an estimate of Ce³⁺'s light (PBEsol ΔSCF and a learned potential's force constants) run on Lu2SrO4 (space group Pnma), site: Sr finished: estimated Stokes shift of the Ce³⁺ emission = 0.31 eV, estimated FWHM of each of the two Ce³⁺ emission bands at room temperature = 219 meV
r²SCAN run on willemite (Zn2SiO4) finished: STH binding energy = 0.54 eV, single-particle level of the hole polaron measured from the VBM = 1.62 eV
r²SCAN run on Hf7CaS12 (space group C2/m) finished: formation energy per atom = -1.84 eV per atom
PBEsol run on AlB2-type MgB2 (space group P6/mmm), (0001) surface finished: surface energy σ = 2.12 J/m²
HSE06 with spin-orbit coupling where it matters, over all directions run on Ho2OCl3 (space group C2/m) (remark: without spin-orbit coupling) finished: average electron effective mass = 2.11 mₑ
r²SCAN+rVV10 run on K2PtAg3 (space group P63/mmc) finished: calculated electronic band gap = 0.00 eV
r²SCAN run on Ni2IrPd7 (space group P4/mmm) finished: formation energy per atom = 0.01 eV per atom
r²SCAN+rVV10 run on GdSAt (space group Pmmn) finished: cell volume per atom = 36.4 Å3/atom
r²SCAN+rVV10 run on Nb2LiS4 (space group C2/m) finished: formation energy per atom = -1.33 eV per atom
r²SCAN run on Zn2(NH2)F3 (space group Pmn21) finished: cell volume per atom = 11.3 Å3/atom
r²SCAN run on Ga(NH2)F2 (space group Pnma) finished: m*_DOS,e = 0.50 mₑ, hole density-of-states effective mass = 3.04 mₑ, smallest splitting between the lowest and next conduction bands near the conduction band minimum = 1.27 eV, electron effective mass in the lightest direction = 0.43 mₑ, largest principal value of the conduction-band effective mass tensor = 0.58 mₑ, energy of the lowest opposite-spin conduction state above the conduction band minimum = 0.00 eV
r²SCAN+rVV10 run on W5Ba7O21 (space group P-3m1) finished: crystal density = 8.04 g/cm3, ΔE vs. competing phases = 22 meV per atom, E_coh = 6.49 eV per atom, DOS at the Fermi level = 0.15 per eV per atom
r²SCAN+rVV10 run on Al4In4NiMgF30 (space group P-1) finished: formation energy per atom = -3.20 eV per atom
r²SCAN run on UB2C (space group R-3m) finished: bulk modulus K = 182 GPa
G0W0 from r²SCAN, with the vacuum from r²SCAN run on double perovskite WCa3O6, (001)-oriented surface (remark: from the mean of two faces 1.0 eV apart; about 1.6 eV less on a face of like energy) finished: ionisation energy of the most stable surface (G₀W₀) = 6.94 eV, G0W0 electron affinity of the most stable surface = 1.64 eV
r²SCAN run on TaPt3 (space group Pmmn), (201) surface finished: vacuum work function = 5.10 eV